Simulation summary

Calculations on rhombohedral CdAlBiTe (R3m, #160) with r2SCAN+rVV10 yield a shear modulus of 19.5 GPa, a Young's modulus of 50.9 GPa, a Poisson ratio of 0.31, a density of 5.98 g/cm³, a hydrostatic bulk modulus of 44.2 GPa and a universal anisotropy index of 0.69.

With r2SCAN+U, we obtain for orthorhombic Ca2Fe2O5 (dicalcium ferrite) (Ima2, #46) a shear modulus of 63.0 GPa, a Young's modulus of 164 GPa, a Poisson ratio of 0.30, a density of 4.04 g/cm³, a hydrostatic bulk modulus of 136 GPa and a universal anisotropy index of 0.09. Measurements on Ca2Fe2O5 (Pnma) find a density of 4.01 g/cm³.

Calculations on monoclinic V3Pd7 (C2/m, #12) with DFT (r2SCAN) yield a shear modulus of 77.9 GPa, a Young's modulus of 204 GPa, a Poisson ratio of 0.31, a density of 10.2 g/cm³, a hydrostatic bulk modulus of 175 GPa and a universal anisotropy index of 0.75.

Calculations on monoclinic NbVPd4 (C2/m, #12) with DFT (r2SCAN) yield a shear modulus of 70.5 GPa, a Young's modulus of 188 GPa, a Poisson ratio of 0.34, a density of 10.5 g/cm³, a hydrostatic bulk modulus of 186 GPa and a universal anisotropy index of 2.1.

Calculations on HgBiAs (Cmcm) with r2SCAN+rVV10 yield a shear modulus of 14.8 GPa, a Young's modulus of 39.9 GPa, a Poisson ratio of 0.34, a density of 10.1 g/cm³, a hydrostatic bulk modulus of 41.6 GPa and a universal anisotropy index of 7.3.

With DFT (r2SCAN), we obtain for V5Mo4Au (P4/mmm) a shear modulus of 72.5 GPa, a Young's modulus of 195 GPa, a Poisson ratio of 0.35, a density of 9.48 g/cm³, a hydrostatic bulk modulus of 213 GPa and a universal anisotropy index of 0.50.

With DFT (r2SCAN), we obtain for rhombohedral LaCu2Al (R-3m, #166) a shear modulus of 27.8 GPa, a Young's modulus of 74.4 GPa, a Poisson ratio of 0.34, a density of 6.13 g/cm³, a hydrostatic bulk modulus of 75.6 GPa and a universal anisotropy index of 1.6.

With DFT (r2SCAN), we obtain for Ti2RuRh9 (P4/mmm) a shear modulus of 154 GPa, a Young's modulus of 387 GPa, a Poisson ratio of 0.26, a density of 11.2 g/cm³, a hydrostatic bulk modulus of 266 GPa and a universal anisotropy index of 0.31.

With r2SCAN+rVV10, we obtain for orthorhombic TlGeS2 (Pnma, #62) a shear modulus of 12.0 GPa, a Young's modulus of 30.7 GPa, a Poisson ratio of 0.29, a density of 5.58 g/cm³, a hydrostatic bulk modulus of 22.8 GPa and a universal anisotropy index of 1.5.

With DFT (r2SCAN), we obtain for tetragonal Rh3GaAl2 (P4/mmm, #123) a shear modulus of 104 GPa, a Young's modulus of 268 GPa, a Poisson ratio of 0.29, a density of 9.00 g/cm³, a hydrostatic bulk modulus of 216 GPa and a universal anisotropy index of 0.04.

With DFT (r2SCAN), we obtain for Nb5Au (Cmmm) a shear modulus of 62.9 GPa, a Young's modulus of 169 GPa, a Poisson ratio of 0.35, a density of 10.3 g/cm³, a hydrostatic bulk modulus of 185 GPa and a universal anisotropy index of 0.10.

Calculations on tetragonal TaNbMo2 (P4/mmm, #123) with DFT (r2SCAN) yield a shear modulus of 79.7 GPa, a Young's modulus of 215 GPa, a Poisson ratio of 0.35, a density of 11.6 g/cm³, a hydrostatic bulk modulus of 235 GPa and a universal anisotropy index of 0.68.

With DFT (r2SCAN), we obtain for monoclinic La2MgNbO6 (P21/c, #14) a shear modulus of 70.4 GPa, a Young's modulus of 183 GPa, a Poisson ratio of 0.30, a density of 6.35 g/cm³, a hydrostatic bulk modulus of 154 GPa and a universal anisotropy index of 0.30.

Calculations on monoclinic SrNb2O6 (strontium metaniobate) (C2/m, #12) with DFT (r2SCAN) yield a shear modulus of 47.3 GPa, a Young's modulus of 122 GPa, a Poisson ratio of 0.29, a density of 4.63 g/cm³, a hydrostatic bulk modulus of 93.1 GPa and a universal anisotropy index of 1.1. As measured, SrNb2O6 (monoclinic, P21/c) has a density of 5.11 g/cm³ (298 K).

With DFT (r2SCAN), we obtain for triclinic TiSn4O10 (P-1, #2) a shear modulus of 102 GPa, a Young's modulus of 264 GPa, a Poisson ratio of 0.29, a density of 6.43 g/cm³, a hydrostatic bulk modulus of 208 GPa and a universal anisotropy index of 1.6.

With r2SCAN+U, we obtain for rhombohedral Ba2La2NiTe2O12 (R-3, #148) a shear modulus of 56.2 GPa, a Young's modulus of 144 GPa, a Poisson ratio of 0.28, a density of 6.76 g/cm³, a hydrostatic bulk modulus of 107 GPa and a universal anisotropy index of 0.36.

With DFT (r2SCAN), we obtain for orthorhombic SrRu2Ga3 (Cmcm, #63) a shear modulus of 37.8 GPa, a Young's modulus of 101 GPa, a Poisson ratio of 0.34, a density of 7.33 g/cm³, a hydrostatic bulk modulus of 99.0 GPa and a universal anisotropy index of 0.97.

Calculations on tetragonal MgPt2Al9 (I41/amd, #141) with DFT (r2SCAN) yield a shear modulus of 42.4 GPa, a Young's modulus of 113 GPa, a Poisson ratio of 0.33, a density of 5.46 g/cm³, a hydrostatic bulk modulus of 108 GPa and a universal anisotropy index of 0.03.

With DFT (r2SCAN), we obtain for orthorhombic VNiRuPt (Pmmm, #47) a shear modulus of 134 GPa, a Young's modulus of 334 GPa, a Poisson ratio of 0.25, a density of 12.8 g/cm³, a hydrostatic bulk modulus of 225 GPa and a universal anisotropy index of 0.78.

With DFT (r2SCAN), we obtain for tetragonal HfTiON2 (I4mm, #107) a shear modulus of 45.5 GPa, a Young's modulus of 125 GPa, a Poisson ratio of 0.38, a density of 5.73 g/cm³, a hydrostatic bulk modulus of 169 GPa and a universal anisotropy index of 3.3.

Calculations on Sc8P4S3 (C2/m) with DFT (r2SCAN) yield a shear modulus of 65.1 GPa, a Young's modulus of 159 GPa, a Poisson ratio of 0.22, a density of 3.35 g/cm³, a hydrostatic bulk modulus of 94.3 GPa and a universal anisotropy index of 0.32.

With DFT (r2SCAN), we obtain for LiRuIn2 (Fm-3m) a shear modulus of 45.7 GPa, a Young's modulus of 120 GPa, a Poisson ratio of 0.31, a density of 8.30 g/cm³, a hydrostatic bulk modulus of 107 GPa and a universal anisotropy index of 2.3.

With DFT (r2SCAN), we obtain for trigonal Ca2IrC2 (P-3m1, #164) a shear modulus of 31.3 GPa, a Young's modulus of 83.4 GPa, a Poisson ratio of 0.33, a density of 5.34 g/cm³, a hydrostatic bulk modulus of 70.5 GPa and a universal anisotropy index of 12.

Calculations on orthorhombic YMnNi4 (Cmmm, #65) with DFT (r2SCAN) yield a shear modulus of 69.8 GPa, a Young's modulus of 180 GPa, a Poisson ratio of 0.29, a density of 7.52 g/cm³, a hydrostatic bulk modulus of 143 GPa and a universal anisotropy index of 0.22.

Calculations on orthorhombic Ba5Sr5Bi6 (Amm2, #38) with r2SCAN+rVV10 yield a shear modulus of 19.4 GPa, a Young's modulus of 47.5 GPa, a Poisson ratio of 0.22, a density of 6.05 g/cm³, a hydrostatic bulk modulus of 27.8 GPa and a universal anisotropy index of 0.35.

Calculations on triclinic C6H6CdN4 (P-1, #2) with r2SCAN+rVV10 yield a shear modulus of 5.9 GPa, a Young's modulus of 15.1 GPa, a Poisson ratio of 0.29, a density of 2.01 g/cm³, a hydrostatic bulk modulus of 11.0 GPa and a universal anisotropy index of 1.7.

Calculations on orthorhombic WO(PO4) (P212121, #19) with r2SCAN+U yield a shear modulus of 56.1 GPa, a Young's modulus of 130 GPa, a Poisson ratio of 0.16, a density of 5.05 g/cm³, a hydrostatic bulk modulus of 63.6 GPa and a universal anisotropy index of 0.23.

With DFT (r2SCAN), we obtain for orthorhombic Ni3VTe2Se2 (Cmm2, #35) a shear modulus of 21.7 GPa, a Young's modulus of 55.3 GPa, a Poisson ratio of 0.28, a density of 6.15 g/cm³, a hydrostatic bulk modulus of 40.0 GPa and a universal anisotropy index of 0.18.

Calculations on tetragonal Ti3Pd3Au2 (P4/mmm, #123) with DFT (r2SCAN) yield a shear modulus of 45.2 GPa, a Young's modulus of 125 GPa, a Poisson ratio of 0.38, a density of 11.1 g/cm³, a hydrostatic bulk modulus of 172 GPa and a universal anisotropy index of 4.8.

Calculations on orthorhombic RhPtZnGa (Pmmm, #47) with DFT (r2SCAN) yield a shear modulus of 75.5 GPa, a Young's modulus of 201 GPa, a Poisson ratio of 0.33, a density of 13 g/cm³, a hydrostatic bulk modulus of 202 GPa and a universal anisotropy index of 0.86.

With DFT (r2SCAN), we obtain for In2S3 (C2/m) a shear modulus of 30.6 GPa, a Young's modulus of 75.8 GPa, a Poisson ratio of 0.24, a density of 4.66 g/cm³, a hydrostatic bulk modulus of 48.3 GPa and a universal anisotropy index of 0.17. When In2S3 (I41/amd) is measured, the density is 4.63 g/cm³ and the bulk modulus is 57 GPa (powder, 300 K, synchrotron X-ray diffraction in a diamond anvil cell).

Calculations on cubic MnCoPtGa (F-43m, #216) with DFT (r2SCAN) yield a shear modulus of 72.5 GPa, a Young's modulus of 192 GPa, a Poisson ratio of 0.32, a density of 11.8 g/cm³, a hydrostatic bulk modulus of 181 GPa and a universal anisotropy index of 1.6.